Computed values

- Ni2PBr (P-4m2): HSE06 calculated minimum direct energy gap 0.945 eV
- hexagonal-diamond Ge: PET-OMAD-S (machine-learned potential) (remark: without LO-TO splitting) highest optical phonon frequency at Γ 285 cm⁻¹; vs experiment: highest zone-centre phonon 299 cm⁻¹ (4-layer polytype, powder, Raman)
- Au<sub>2</sub>CuInSn<sub>4</sub> (#31), at 0.5 GPa: PBEsol volume per atom 22.8 Å^3/atom
- Ga<sub>2</sub>TeSe (#156): LDA B<sub>0</sub> 31 GPa
- kyanite (Al2SiO5) (P-1): SevenNet-l3i5 (machine-learned potential) volume per atom 9.5 Å^3/atom; vs experiment: volume 9.19 Å³/atom (diffraction)
- MnVP<sub>2</sub> (#31), uniaxially strained by -1% along [100]: AM05 DOS near E<sub>F</sub> (about ±0.2 eV) 0.772 states/eV per atom, strain energy per atom 0.878 meV per atom, applied uniaxial stress (σ > 0 for tension) -2.063 GPa
- InVC2 (P63mc): PET-OMat-S+D3(BJ) (machine-learned potential) single-crystal elastic constant C44 23.26 GPa, ν (Hill average) 0.383, longitudinal sound velocity v<sub>l</sub> (polycrystalline) 5.939 km s⁻¹, transverse sound velocity v<sub>t</sub> of the polycrystalline aggregate 2.584 km s⁻¹, Θ<sub>D</sub> (elastic) 362.3 K
- Nb<sub>2</sub>SiAs (#194): PBE (remark: doubtful: it includes the strain energy of another functional's geometry) E<sub>form</sub> -0.47 eV/atom
- Bi<sub>2</sub>Se<sub>3</sub>, free-standing 2D crystal: LDA electron affinity χ 5.30 eV
- In<sub>2</sub>Sc<sub>4</sub>BN<sub>7</sub> (#44): SCAN (remark: doubtful: it includes the strain energy of another functional's geometry) E<sub>form</sub> -0.92 eV/atom
- NaLiC<sub>2</sub> (#44), (010) biaxial strain, ε = +3%: r2SCAN+D3(BJ) volume per atom 15.4 Å^3/atom
- GaP (R-3m), +0.5% biaxial strain in the (11-20) plane: MACE-MPA-0+D3(BJ) (machine-learned potential) strain energy per atom 0.557 meV per atom, average in-plane stress (σ<sub>xx</sub> + σ<sub>yy</sub>)/2 (tensile > 0) 0.897 GPa
- Zn<sub>2</sub>As<sub>2</sub>O<sub>7</sub> (#12), uniaxially strained by -1% along [010]: r²SCAN volume per atom 11.9 Å^3/atom; vs experiment: unstrained Zn2As2O7 (C2/c): volume 12.13 Å³/atom (240 K, diffraction)
- B2 RuAl (#221), uniaxially strained by -1.2% along [001]: r²SCAN DOS near E<sub>F</sub> (about ±0.2 eV) 0.764 states/eV per atom, ⟨v<sub>F</sub>⟩ 5.723 10⁵ m/s
- Ba<sub>3</sub>Mg<sub>2</sub>Bi<sub>3</sub> (#115), at 3 GPa: PBE a 4.847 Å, lattice parameter c 12.04 Å, D<sub>calc</sub> 6.382 g cm⁻³, average nearest-neighbour interatomic distance 3.408 Å, shortest Ba–neighbor distance in the first coordination shell 3.304 Å, distance from barium to the furthest atom in its first coordination sphere 3.615 Å
- Hg4PbSiP4 (Amm2), at 2 GPa: PBEsol (remark: doubtful) DOS near E<sub>F</sub> (about ±0.2 eV) 0.258 states/eV per atom
- Zn<sub>2</sub>SbBr (#156): PET-OMat-S (machine-learned potential) E<sub>form</sub> -0.28 eV/atom
- Zn<sub>4</sub>S<sub>3</sub>Se (#6): PBEsol static dielectric constant ε<sub>0</sub> 9.4
- TiSnS4, sheet: r²SCAN electron affinity χ 6.35 eV
- In<sub>2</sub>SbBr (#187): PBE+D3(BJ) E<sub>form</sub> -0.14 eV/atom
- RuCoNiGe<sub>6</sub> (#156), applied [1-100]–[0001] shear of +1.8%: r²SCAN DOS near E<sub>F</sub> (about ±0.2 eV) 0.405 states/eV per atom
- In2BAlN4 (I-4), -1% biaxial strain in the (001) plane: PET-MAD-S 1.6 (machine-learned potential) volume per atom 11.0 Å^3/atom
- GeSi2 (C2/m), +2.4% uniaxial strain along [100]: GW (G₀W₀@PBE) calculated energy gap 0.82 eV
- Na<sub>2</sub>BiAsSnS<sub>6</sub> (#143): LDA harmonic mean of the directional hole effective masses 0.873 m₀